Simulation summary

In₂SeS (No. 187), -0.75% biaxial strain in the (0001) plane / PBE0@PBE / calculated energy gap: 2.00 eV
YSc₂InN₄ (No. 47) / MACE-MPA-0 (machine-learned potential) / Voigt–Reuss–Hill shear modulus: 121.0 GPa / isotropic Young's modulus in the Voigt–Reuss–Hill (VRH) scheme: 296.3 GPa
Mg₂GeSiN₄ (No. 4) / PBE / average electron effective mass: 0.31 mₑ
Pb₃SnTi₂O₉ (No. 8), -1% uniaxial strain along [010] / PBE0 (remark: doubtful: the cell may not be fully relaxed) / calculated lowest direct bandgap: 4.683 eV
SnWS₂Se₂, sheet / PBEsol / average nearest-neighbor distance: 2.468 Å / thickness d from the bottommost to the topmost atom: 3.102 Å / length of lattice vector a: 3.500 Å / lattice parameter b: 6.625 Å / mean bond length between the W site and its 6 nearest neighbours: 2.491 Å
Ta₂O₅ (No. 55), -2% biaxial strain in the (001) plane / PBE0 / calculated lowest direct bandgap: 5.224 eV; vs measured: unstrained Ta2O5 (Amm2): band gap 4.0 eV (powder, diffuse reflectance)
HfTa2C3 (I4/mmm), +0.8% uniaxial strain along [100] / MACE-MPA-0 (machine-learned potential) / E_strained − E_unstrained: 1.240 meV per atom / longitudinal stress in uniaxial tension (+) or compression (−): 4.301 GPa
WMo₄S₁₀ (No. 8) / PET-OMat-S+D3(BJ) (machine-learned potential) / mean atomic volume: 17.5 Å3/atom
Li₆NBi (No. 187), on the lattice of Li6NSb / RPBE / calculated energy gap: 0.00 eV
thortveitite-type In₂Ge₂O₇ (No. 12), +2% uniaxial strain along [010] / PBEsol / harmonic average of the effective mass of holes over crystal directions: 1.301 mₑ / E_strained − E_unstrained: 1.286 meV per atom / longitudinal stress in uniaxial tension (+) or compression (−): 1.739 GPa
PbZrO₂Se (No. 123), at 10 GPa / PBE (remark: doubtful: the cell may not be fully relaxed) / length of lattice vector a: 4.091 Å / cell length c: 5.262 Å / crystallographic density Dx: 7.721 g cm⁻³ / average nearest-neighbor distance: 2.331 Å / minimum distance from O to its nearest neighbors: 2.045 Å / longest O–neighbour distance in the first coordination sphere: 2.046 Å
Sc₃Co₂Ge₃ (No. 63) / PBE / total magnetic moment per atom: 0.00 μB/atom